Simulation summary

tetragonal InAuS2 (P4_2/m) by mBJ => CBM effective mass 2.01 m_e
tetragonal Ni3Pt4Co (I4/mmm) by SevenNet-0 (machine-learned potential) (remark: without LO-TO splitting) => highest phonon wavenumber at q = 0 (without LO–TO splitting) 239 1/cm
rhombohedral ordered Mg0.8Hg0.2S (R-3m) by r2SCAN => median energy of optical transitions 6.465 eV
orthorhombic RhNb (Pmma) by SOGGA => E_form -0.42 eV atom⁻¹
Ba2Pt3AgSn4 (P-4m2) by HSEsol+SOC => density of states N(E) averaged over approximately EF ± 0.2 eV 0.400 states/eV per atom
hexagonal diamond Si (P63/mmc), +0.75% shear strain between [11-20] and [0001] by vdW-DF3-opt1 => theoretical minimum direct band gap 1.013 eV; vs observed: unstrained Si (diamond, Fd-3m): smallest direct gap = 3.4 eV (approximate)
rhombohedral SrPbPBr (R3m), uniaxial strain ∥ [1-100]: +1.5% by vdW-DF-cx => harmonic mean of the directional hole effective masses 0.734 m_e
FeB-type MnB (Pnma), -0.75% uniaxial strain along [010] by PET-OMat-S (machine-learned potential) => atomic volume 8.4 Å³ per atom; vs observed: unstrained MnB (Pnma): volume = 8.59 Å³/atom (300 K, diffraction)
monoclinic C4H12CuN2O4 (P2_1/c) by r2SCAN (remark: doubtful) => harmonic mean of the directional hole effective masses 5.053 m_e
LaZnSi (P-6m2) by WC => atomic volume 21.8 Å³ per atom
orthorhombic Al2MnGe (Cmcm), ferromagnetic configuration by r2SCAN => density of states N(E) averaged over approximately EF ± 0.4 eV 0.233 states/eV per atom, spin polarization near the Fermi level 15.31 %, highest spin moment of any atom 1.049 μB
tetragonal Al3Ti2 (I4/mmm) by PET-OMat-S (machine-learned potential) => c44 96.81 GPa, polycrystalline Poisson's ratio ν (Hill average) 0.280, longitudinal wave velocity of the polycrystalline aggregate 7.095 km s⁻¹, aggregate shear-wave velocity VS 3.919 km s⁻¹, Debye temperature from elastic wave velocities 513.7 K
hexagonal PtLa2P2 (P6_3/mmc) by MS0 => density of states N(E) averaged over approximately EF ± 0.2 eV 0.228 states/eV per atom
cubic TiCaF6 (Fm-3m), ε_biax = +2% in the (001) plane by WC => theoretical band gap Eg 4.78 eV
cubic Cu4CoNb (F-43m) by MACE-MPA-0 (machine-learned potential) => lowest q = 0 optical phonon frequency ν_opt (minus sign if imaginary) 71.86 1/cm
orthorhombic ordered CrSeCl0.5I0.5 (Pmm2), ε_biax = +1% in the (001) plane by HSE12s => highest spin moment of any atom 3.204 μB